Computed values

Crystal & Symmetry & System & experiment & Method & Remark & E$_{form}$ [eV/atom] \\
\hline
Pd$_4$La$_2$Sb$_2$AsP & P$\bar{4}$m2 & periodic 1/1 multilayer & - & DFT-PBEsol & - & -1.0 \\
W$_4$B$_3$C$_3$ & Amm2 & periodic 1/1 multilayer & - & DFT-PBEsol & - & 0.3 \\
Ta5Nb5Ru2 & P2/c & 2 + 2 superlattice & - & DFT-PBEsol & - & -0.2 \\
HgCN2 & R-3m & - & HgCN2 (phase not stated): formation enthalpy 276 kJ/mol, or 0.715 eV/atom (298 K) & RPA@r2SCAN & - & 0.6 \\
Ag$_3$Pt & Pm$\bar{3}$m & - & - & vdW-DF2 & doubtful: it includes the strain energy of another functional's geometry & 0.1 \\
GaNbO4 & P2/c & - & - & hybrid DFT (HSE06) & - & -2.5 \\
FeCo2Pt2Pd3 & I4mm & 1 + 1 superlattice & - & DFT-PBEsol & doubtful & 0.0 \\
CaSrGe$_2$O$_6$ & P4/mmm & periodic 1/1 multilayer & - & hybrid DFT (HSE06) & - & -2.3 \\
SnZrS$_2$Te$_2$ & Cm & - & - & vdW-DF2 & doubtful: it includes the strain energy of another functional's geometry & -0.7 \\
rock-salt indium nitride & - & - & InN (P63mc): formation enthalpy -4.2 kcal/mol, or -0.0911 eV/atom (298 K) & SCAN & - & 0.1 \\
HfTiV4Mo2N4 & Pmn21 & 2 + 2 superlattice & - & SG4 & doubtful: it includes the strain energy of another functional's geometry & -0.9 \\
InVO4 & I41/a & - & - & DFT-PBEsol & - & -2.0 \\
Ir2Co2SiGe & P4/nmm & 2 + 2 superlattice & - & DFT (r2SCAN) & - & -0.2 \\
Y5C & R-3m & - & - & N12 & doubtful: it includes the strain energy of another functional's geometry & -0.1 \\
Al$_3$ZrHf & C2 & periodic 4/4 multilayer & - & MACE-MPA-0 (machine-learned potential) & - & -0.5 \\
LaAlTeSe & Pm & 3 + 3 superlattice & - & PET-OMAD-S (machine-learned potential) & - & -1.1 \\
GaTiSc & P4/nmm & - & - & DFT (r2SCAN) & - & -0.5 \\
SnPt$_4$U & F$\bar{4}$3m & - & - & hybrid DFT (HSE06) & doubtful: it includes the strain energy of another functional's geometry & -0.7 \\
Hf2ZrTaW4Si4 & Aem2 & 2 + 2 superlattice & - & hybrid DFT (HSE06) & - & -0.4 \\
HgAuAgLi$_2$Hf & Pm & periodic 1/1 multilayer & - & rVV10 & doubtful: it includes the strain energy of another functional's geometry & -0.2 \\
CuAuSn & I4/mmm & - & - & DFT (r2SCAN) & - & -0.1 \\
Sr2Zn2In4SnPb & P4mm & 2 + 2 superlattice & - & PET-OMat-S (machine-learned potential) & - & -0.3 \\
Heusler Co$_2$FeSi & - & - & formation enthalpy -154 kJ/mol (powder, 298 K, high-temperature direct synthesis calorimetry) & RPA@PBEsol & doubtful: it includes the strain energy of another functional's geometry & -0.3 \\
PtPdSi & P6$_3$mc & - & - & PET-OMat-S (machine-learned potential) & - & -0.7 \\
NbMoAs2 & Imm2 & 1 + 1 superlattice & - & DFT-PBEsol & - & -0.5 \\
Mg$_2$SiGeO$_6$ & Amm2 & periodic 2/2 multilayer & - & DFT (r2SCAN) & - & -2.6 \\
MoWAg2CuAl3 & P4mm & 1 + 1 superlattice & - & OFR2 & doubtful: it includes the strain energy of another functional's geometry & 0.2 \\
SnCu$_2$MgS$_4$ & P$\bar{4}$2m & - & - & SCAN+rVV10 & doubtful: it includes the strain energy of another functional's geometry & -0.7 \\
monoclinic HgIn4SeTeS & P2/m & 1 + 1 superlattice & - & hybrid DFT (HSE06) & doubtful: it includes the strain energy of another functional's geometry & -0.3 \\
ZrHfI$_4$Cl$_2$ & Pm & periodic 2/2 multilayer & - & r2SCAN+D3(BJ) & - & -1.6 \\
Pd2B & Pnnm & - & - & mBEEF & - & -0.3 \\
Os8AlGa & P4/m & 1 + 1 superlattice & - & optPBE-vdW & - & 0.1 \\